intermetallic YMg₂ (space group P6₃/mmc) by MACE-MPA-0 (machine-learned potential) → cell volume per atom 26.4 Å³/atom [observed: volume 25.47 Å³/atom (diffraction)]
scandium bismuth gallium oxide (ScBi₂GaO₆) (space group R3), -1% [0001] uniaxial strain by PBEsol → cell volume per atom 12.7 Å³/atom
Ti2NiCu (space group P21/m) by EAM (force field) → cell volume per atom 14.5 Å³/atom
NiMn (space group Amm2), at 5 GPa by SevenNet-l3i5 (machine-learned potential) → cell volume per atom 10.6 Å³/atom [observed: NiMn (P4/mmm) at ambient pressure: volume 11.89 Å³/atom (diffraction)]
sodium cobalt chromium oxide (NaCoCrO₄) (space group Pmmn) by PBE+U → cell volume per atom 11.5 Å³/atom
intermetallic La₃Sc (space group Imm2), -2.4% [010] uniaxial strain by MACE-MPA-0 (machine-learned potential) → cell volume per atom 33.4 Å³/atom
tantalum molybdenum carbide (Ta₂MoC₃) (space group I4/mmm), -1% [100] uniaxial strain by PBE → cell volume per atom 10.9 Å³/atom
IrCu3 (space group Cmmm), at 8 GPa by r²SCAN → cell volume per atom 12.2 Å³/atom
intermetallic MnFePd₃Ni₃ (space group Amm2), under biaxial strain of +1.5% in the (001) plane by PET-OMat-S (machine-learned potential) → cell volume per atom 13.2 Å³/atom
face-centered cubic gold by rSCAN → cell volume per atom 17.7 Å³/atom [observed: volume 16.96 Å³/atom (diffraction)]
GePb₂Sn (space group Pmm2) by PET-MAD-S 1.6 (machine-learned potential) → cell volume per atom 35.1 Å³/atom
rutile iridium(IV) oxide, under biaxial strain of +0.5% in the (110) plane by PBE → cell volume per atom 11.0 Å³/atom [observed: unstrained IrO2 (P42/mnm): volume 10.68 Å³/atom (diffraction)]
zinc metal (Zn) (space group R-3m) by PBEsol → cell volume per atom 14.5 Å³/atom [observed: Zn (P63/mmc): volume 15.21 Å³/atom (diffraction)]
B2 HfRu (space group Pm-3m) by rSCAN → cell volume per atom 16.7 Å³/atom [observed: volume 16.77 Å³/atom (diffraction)]
intermetallic YScFe₄ (space group F-43m), under biaxial strain of -1% in the (001) plane by SevenNet-l3i5 (machine-learned potential) → cell volume per atom 15.0 Å³/atom
octalithium plumbate (Li₈PbO₆) (space group R-3), at a pressure of 2.5 GPa by LAK → cell volume per atom 9.1 Å³/atom [observed: Li8PbO6 (R-3) at ambient pressure: volume 9.24 Å³/atom (diffraction)]